First-principles data

compound & symmetry & case & method & remark & result & observed \\
\hline
C15 Co$_{2}$Ta & - & +1.2% [001] uniaxial strain & DFT (PBE) & - & density 12.95 g/cm³; mean distance to the nearest neighbour 2.509 Å; shortest distance from Co to its first shell of neighbours 2.372 Å; longest distance from Co to its first shell of neighbours 2.390 Å; mean transverse strain -0.365 % & unstrained Co2Ta (α, MgZn2 type, P63/mmc): density = 12.73 g/cm³ (X-ray density, X-ray diffraction) \\
Li2TaNbO6 & R3 & -1% biaxial strain in the (0001) plane & DFT (PBE) & - & lattice constant a 5.137 Å; lattice constant c 14.04 Å; density 5.957 g/cm³; mean distance to the nearest neighbour 1.932 Å; shortest distance from Ta to its first shell of neighbours 1.910 Å; longest distance from Ta to its first shell of neighbours 2.112 Å & - \\
AuCrS2 (gold chromium sulfide) & R3m & - & revPBE & - & magnetic moment 0.75 μB per atom & - \\
LiO4I & I41/a & - & r2SCAN meta-GGA & - & calculated band gap 2.43 eV & - \\
Fe3CoPt3Ni5 & Pmm2 & - & DFT (PBE) & - & density of states within about 0.4 eV of the Fermi level 0.877 states/eV per atom; spin polarisation near the Fermi level -53.32 %; largest spin moment on one atom 3.002 μB & - \\
HfZrS3Se & P3m1 & +2% uniaxial strain along [0001] & r2SCAN+rVV10 & - & volume 23.7 Å³ per atom & - \\
NiPdFe$_{2}$B$_{2}$ & Fmm2 & - & PET-OMat-S (machine-learned potential) & - & lowest optical phonon at the zone centre (negative if imaginary) -167.1 cm⁻¹ & - \\
CuGaS2 & P3m1 & -2% biaxial strain in the (0001) plane & DFT (PBEsol) & - & volume 18.3 Å³ per atom & unstrained CuGaS2 (I-42d): volume = 18.75 Å³/atom (diffraction) \\
CrPSe4 & - & sheet, +6% biaxial strain in its plane & DFT-LDA & - & largest spin moment on one atom 3.243 μB & - \\
YCu & Pm-3m & at 3 GPa & SCAN & - & density of states within about 0.2 eV of the Fermi level 0.530 states/eV per atom; mean Fermi velocity 6.499 10⁵ m/s & - \\
Sb$_{2}$Te$_{3}$ & R-3m & - & PBE+D3(BJ) & - & volume 31.5 Å³ per atom & volume = 31.97 Å³/atom (302 K, diffraction) \\
Pd$_{5}$Co$_{2}$Fe$_{3}$ & C2/m & +1.6% biaxial strain in (100), no Poisson relaxation & SevenNet-l3i5 (machine-learned potential) & - & energy relative to the unstrained cell 8.586 meV/atom; mean in-plane stress, positive in tension 6.088 GPa & - \\
VSrP$_{2}$ & I4/mmm & - & PET-OMat-S (machine-learned potential) & - & lowest optical phonon at the zone centre (negative if imaginary) -364.2 cm⁻¹ & - \\
Ti4InAl3 & Cmmm & - & PET-OMAD-S (machine-learned potential) & without LO-TO splitting & highest zone-center phonon 310 cm⁻¹ & - \\
SnHf$_{2}$O$_{6}$ & Immm & - & r2SCAN meta-GGA & - & density 9.821 g/cm³; mean distance to the nearest neighbour 2.177 Å; lattice constant a 3.539 Å; lattice constant b 5.052 Å; lattice constant c 10.81 Å; mean distance from the Sn site to its 8 nearest neighbours 2.190 Å & - \\
In$_{3}$NAs$_{2}$ & Imm2 & +2% (001) biaxial strain & WC & - & calculated band gap 0.00 eV & - \\
rhombohedral LaAlO3 & R-3c & - & PBE+D3(BJ) & doubtful: it includes the strain energy of another functional's geometry & formation energy -3.43 eV per atom & formation enthalpy = -1801.6 kJ/mol (perovskite, 298 K) \\
W$_{2}$InNaO$_{8}$ & P2 & - & PBEsol0 & - & calculated band gap 5.31 eV & - \\
3R-WS$_{2}$ & - & uniaxially strained by +2% along [0001], zero transverse strain & GFN1-xTB (tight binding) & doubtful & electron effective mass 0.60 electron masses & - \\
TiPbCaSrO$_{6}$ & I-4 & - & HSE06 hybrid DFT & - & calculated band gap 3.21 eV & - \\
ordered Mg$_{0.5}$Zn$_{0.5}$Al$_{2}$O$_{4}$ & F-43m & - & HSE06@PBE & - & calculated band gap 6.38 eV & - \\
Ti$_{2}$NBr & P-6m2 & - & PET-OMat-S (machine-learned potential) & - & bulk modulus 122 GPa & - \\
Cu$_{3}$PO$_{4}$F$_{3}$ & R3 & - & MACE-MPA-0 (machine-learned potential) & - & volume 15.4 Å³ per atom & - \\
In4AlP5 & R3m & - & DFT (PBE) & - & lattice constant a 4.147 Å; lattice constant c 50.85 Å; density 4.216 g/cm³; mean distance to the nearest neighbour 2.514 Å; shortest distance from P to its first shell of neighbours 2.374 Å; longest distance from P to its first shell of neighbours 2.592 Å & - \\